DFT results

Ca(N₃)₂ (No. 70)
functional: evGW0
calculated Eg: 7.09 eV

ordered MgSe₀.₅S₀.₅ (No. 166)
functional: DD-RSH-CAM with spin-orbit coupling
calculated Eg: 3.28 eV

ordered In₀.₅Ga₁.₅O₃ (No. 8)
functional: HSE06
calculated Eg: 3.36 eV
measured: In0.5Ga1.5O3 (alloy): band gap = 4.55 eV (PLD film)

perovskite TbCrO₃
functional: HSE06
remark: 4f levels left out
calculated Eg: 4.42 eV
measured: optical gap = 3.27 eV (from a Tauc plot for a direct gap, at an unstated temperature, by diffuse reflectance, on a powder)

Li₂HgSBr₂ (No. 36)
functional: HSE06+D3
calculated Eg: 4.58 eV

Be15FeS16 (I-43m)
functional: r²SCAN
calculated Eg: 0.92 eV

La₈Sc₇MoO₂₄ (lanthanum scandium molybdenum oxide) (No. 2)
functional: HSE06
calculated Eg: 3.10 eV

PdSe (palladium selenide) (No. 84)
functional: r2SCANh
calculated Eg: 0.26 eV
measured: band gap = 0.2 eV (B34, polycrystal, thermal gap, n-type)

Ga₂₄TiSi₅O₄₈ (No. 10)
functional: r2SCANh
calculated Eg: 3.91 eV

Ag₂HgSe₂ (silver mercury selenide) (No. 14)
functional: HSE06
calculated Eg: 0.88 eV

NaAg₄F₅ (sodium silver fluoride) (No. 139)
functional: DD-RSH-CAM with r2SCAN's spin-orbit coupling
calculated Eg: 3.59 eV

BaCu2Se3 (P21/m)
functional: HSE06
calculated Eg: 0.00 eV

CuScS2 (P3m1)
functional: HSE06
calculated Eg: 1.86 eV
measured: band gap = 2.05 eV (powder, diffuse reflection spectroscopy)

Mg2AlSbN4 (Pmn21)
functional: HSE06
calculated Eg: 3.15 eV

TlBS₂ (No. 166)
functional: DD-RSH-CAM with spin-orbit coupling
calculated Eg: 2.54 eV

Ga7Sn8OsF40 (P-1)
functional: r²SCAN
calculated Eg: 0.94 eV

BaTa4O6 (P4/mmm)
functional: r²SCAN
calculated Eg: 0.00 eV

BaAg2PbS3 (P21/c)
functional: r2SCAN+rVV10
calculated Eg: 1.64 eV

CuHgInTe₃ (copper mercury indium telluride) (No. 20)
functional: HSE06
calculated Eg: 0.64 eV

Zn7In8SnP8S8 (P1)
functional: HSE06
calculated Eg: 2.02 eV

Hf7TiO16 (P1)
functional: HSE06
calculated Eg: 4.90 eV

Na₂ZnSe₂ (sodium zinc selenide) (No. 72)
functional: G0W0 with spin-orbit coupling
calculated Eg: 3.57 eV
measured: band gap = 2.9 eV (powder, diffuse reflectance)

ordered Mg₀.₅Hg₀.₅S (No. 115)
functional: DD-r2SCANH with spin-orbit coupling
calculated Eg: 2.51 eV

Ba₃Sb₂S₇ (No. 1)
functional: r2SCAN+rVV10
calculated Eg: 1.77 eV